Calculated properties

[mBEEF] Ru₆Pd₅Ni (space group Immm): density of states within about 0.4 eV of the Fermi energy = 1.303 states/eV per atom
[LDA] AgAu₂Al₃In (space group Amm2), at the lattice parameters of AgCu₂Al₃In: density of states within about 0.4 eV of the Fermi energy = 0.353 states/eV per atom
[HSE06] RuSn4 (space group P3121): density of states within about 0.4 eV of the Fermi energy = 0.368 states/eV per atom
[MVS] NaPb2Fe2N3 (space group C2/c): density of states within about 0.4 eV of the Fermi energy = 0.456 states/eV per atom
[LDA] Ga₆N₃PAs₂ (space group P3m1): density of states within about 0.4 eV of the Fermi energy = 0.089 states/eV per atom
[r²SCAN] LaAu₇O₁₂ (space group Im-3), at the lattice parameters of LaCu₇O₁₂: density of states within about 0.4 eV of the Fermi energy = 0.223 states/eV per atom
[HSE06] La₄GePTe₂ (space group P2/m): density of states within about 0.4 eV of the Fermi energy = 0.283 states/eV per atom
[rev-vdW-DF2] TaSn2Pt2S10 (space group C2/m): density of states within about 0.4 eV of the Fermi energy = 0.297 states/eV per atom
[HSE06] Nb₂MoReSe₈ (space group P3m1), biaxially strained by -1% in the (0001) plane: density of states within about 0.4 eV of the Fermi energy = 0.432 states/eV per atom
[HSE06] Sn₂WMoSe₈ (space group P3m1), [0001]–[1-100] shear strain: +6.75%: density of states within about 0.4 eV of the Fermi energy = 0.148 states/eV per atom
[GAM] Sr₂Fe₃O₃S₂ (space group Pbam): density of states within about 0.4 eV of the Fermi energy = 0.396 states/eV per atom, spin polarization near EF = -73.87 %, maximum atom-resolved spin moment = 3.484 μ_B [experiment: ordered moment 3.6 μB (for Fe, 2 K, neutron powder diffraction)]
[r2SCAN+SOC] BaCaPb₄ (space group Pnma), biaxially strained by +4.5% in the (010) plane: density of states within about 0.4 eV of the Fermi energy = 0.498 states/eV per atom
[rVV10] URh2Ge2 (space group I4/mmm): density of states within about 0.4 eV of the Fermi energy = 1.254 states/eV per atom, maximum atom-resolved spin moment = 2.247 μ_B
[r²SCAN] TaNb₂Mo₃ (space group P4/mmm): density of states within about 0.4 eV of the Fermi energy = 0.699 states/eV per atom
[sX-LDA] Ta₃Al₂S₆ (space group R32): density of states within about 0.4 eV of the Fermi energy = 0.226 states/eV per atom
[rVV10] Mo2Se3Te (space group Cm): density of states within about 0.4 eV of the Fermi energy = 0.333 states/eV per atom, polycrystalline shear modulus in the Voigt-Reuss-Hill approximation = 22.03 GPa, Young's modulus E in the Hill approximation = 56.14 GPa, highest zone-center phonon frequency of the computed cell = 306.9 cm-1, ΔE relative to the Pm configuration = 26.92 meV per atom, isotropic Poisson ratio (VRH) = 0.275
[MS1] NbSn₃S₅Se₃ (space group Cm), at 2 gigapascals: density of states within about 0.4 eV of the Fermi energy = 0.295 states/eV per atom
[PBEsol] VCrIr₁₀ (space group Imm2): density of states within about 0.4 eV of the Fermi energy = 0.866 states/eV per atom
[SG4] Ni₂Pd₂Au₃In₂ (space group P1), P1 site ordering: density of states within about 0.4 eV of the Fermi energy = 0.548 states/eV per atom
[HSE06] InSb (indium(III) antimonide) (space group Cmcm), biaxially strained by -1% in the (100) plane: density of states within about 0.4 eV of the Fermi energy = 0.320 states/eV per atom
[PBEsol] Fe3Co4Ni5 (space group Pmm2), +0.5% biaxial strain in the (001) plane: density of states within about 0.4 eV of the Fermi energy = 0.920 states/eV per atom, spin polarization near EF = -41.10 %, maximum atom-resolved spin moment = 2.690 μ_B, energy relative to the unstrained structure = 0.423 meV per atom, average of the two in-plane principal stresses (tension taken as positive) = 1.395 GPa
[GAM] CeCuHf₂N₄ (space group Cmcm): density of states within about 0.4 eV of the Fermi energy = 0.750 states/eV per atom, spin polarization near EF = 82.77 %, maximum atom-resolved spin moment = 0.716 μ_B
[r²SCAN] NbSn₂PtTe₇Se (space group Pm), uniaxial strain ε = -1.5% along [001]: density of states within about 0.4 eV of the Fermi energy = 0.493 states/eV per atom
[TM] TaZrTi2O8 (space group P422): density of states within about 0.4 eV of the Fermi energy = 0.326 states/eV per atom, spin polarization near EF = 70.99 %, maximum atom-resolved spin moment = 0.422 μ_B
[HSE06] TaMoCo₅Pt (space group Amm2): density of states within about 0.4 eV of the Fermi energy = 0.402 states/eV per atom, spin polarization near EF = -4.12 %, maximum atom-resolved spin moment = 1.724 μ_B
[HSE06] InAl₂NSb₂ (space group P3m1), at the lattice parameters of InAl₂NAs₂: density of states within about 0.4 eV of the Fermi energy = 0.228 states/eV per atom
[AM05] Pb₃In₂Zn₂P₄ (space group P-3m1): density of states within about 0.4 eV of the Fermi energy = 0.288 states/eV per atom
[HSE06] IrGa₄Al (space group I4/mcm), biaxially strained by -1.2% in the (001) plane: density of states within about 0.4 eV of the Fermi energy = 0.296 states/eV per atom, energy relative to the unstrained structure = 2.884 meV per atom, average of the two in-plane principal stresses (tension taken as positive) = -2.269 GPa
[PBEsol] Ru₄Rh₂NiAl₇ (space group C2/m), at 9 gigapascals: density of states within about 0.4 eV of the Fermi energy = 0.314 states/eV per atom
[r²SCAN] CsCl-type cobalt monosilicide (space group Pm-3m), without spin polarization: density of states within about 0.4 eV of the Fermi energy = 0.878 states/eV per atom
[PBEsol] Au₄In₃Sb (space group Fmmm): density of states within about 0.4 eV of the Fermi energy = 0.390 states/eV per atom
[HSE06] YScZnIn (space group F-43m): density of states within about 0.4 eV of the Fermi energy = 0.491 states/eV per atom